Computed values

r2SCAN+D4 gives a sheet of InS an ionization potential of 6.6 eV.
revTPSS predicts that Ta2O5 (Pmm2) (remark: doubtful: it includes the strain energy of another functional's geometry) has a formation energy of -2.7 eV per atom. Experiment gives Ta2O5 (phase not stated) a formation enthalpy of -486 kcal/mol (298 K).
WC gives MoCoSi (Amm2) a density of states within about 0.4 eV of the Fermi level of 0.677 states/eV per atom.
MS2 gives D8₈ Mn5Si3 a net magnetic moment of 1.6 μB per atom.
PBE+D3(BJ) predicts that HfTiSSe3 (P3m1) (+1.5% uniaxial strain along [11-20]) has a volume of 22 Å³ per atom.
hybrid DFT (HSE06) predicts that LiNa2SbI6 (P4/m) (on the lattice of LiAg2SbI6) has a calculated band gap of 0.5 eV.
DFT (r2SCAN) predicts that a sheet of ZrSSe (remark: doubtful) has an ionization potential of 6.0 eV.
DFT (PBEsol) predicts that Y2ScInN4 (P2/m) (-2.4% biaxial strain in the (001) plane, other dimensions held) (remark: doubtful) has a mean electronic relative permittivity of 10.38 and a long-wavelength refractive index (mean over directions) of 3.221.
DFT (PBE) predicts that In6NP5 (C222) has a volume of 24 Å³ per atom.
PET-MAD-S 1.6 (machine-learned potential) predicts that Bi2O3 (Fdd2) (-1% biaxial strain in the (010) plane) has a volume of 17 Å³ per atom. In experiments on unstrained Bi2O3 (P-421c), the volume is 16.88 Å³/atom (diffraction).
DFT (PBEsol) gives Sc3Zn2CdGa3O12 (Cm) (-3% uniaxial strain along [010]) a volume of 11 Å³ per atom.
MACE-MPA-0 (machine-learned potential) gives CuF2 (P42/mnm) (+1.2% biaxial strain in the (001) plane) an energy relative to the unstrained cell of 0.363 meV/atom and a mean in-plane stress, positive in tension of 0.313 GPa.
RPBE gives Na2In2S3 (C2/m) a hole mass (harmonic mean over directions) of 0.664 m_e.
DFT (PBEsol) gives B-Nb2O5 (C2/c) (-0.8% uniaxial strain along [010]) a calculated band gap of 2.6 eV. In the lab, unstrained Nb2O5 (phase not stated) shows a band gap of 3.4 eV (approximate).
WC gives AsTe2I (Pmma) (on the lattice of AuTe2I) a density of states within about 0.2 eV of the Fermi level of 0.580 states/eV per atom.
DFT (r2SCAN) predicts that ordered Mg0.2Cd0.6Zn0.2Te (Cm) has a calculated band gap of 1.5 eV.
rev-vdW-DF2 predicts that ordered W0.5Mo0.5SSe (P-6m2) (-1% biaxial strain in the (0001) plane) has a volume of 19 Å³ per atom.
DFT (PBEsol) predicts that In3PAs2 (Imm2) has a volume of 27 Å³ per atom.
DFT (LDA) gives Ga2BAs3 (Imm2) (-3% biaxial strain in the (010) plane) (remark: doubtful: the gap is so narrow that the bands may be crossed or inverted) a calculated band gap of 0.1 eV.
PBE+U gives PbZnTe2 (P3m1) a calculated band gap of 0.2 eV.
DFT (r2SCAN) gives tetragonal Ruddlesden-Popper Sr3Hf2O7 (at 3 GPa) a mean electron effective mass of 0.50 electron masses.
optB86b-vdW gives NbSeTe (P3m1) (remark: doubtful: it includes the strain energy of another functional's geometry) a formation energy of -0.6 eV per atom.
DFT (PBE) gives AuGaTe2 (R-3m) (at 2 GPa) a volume of 24 Å³ per atom.
DFT (PBEsol) predicts that ordered W0.5Mo0.5Si2 (Cmme) (-2% biaxial strain in the (010) plane) has a longest distance from W to its first shell of neighbours of 2.636 Å and a strain normal to the (010) plane of 0.829 %.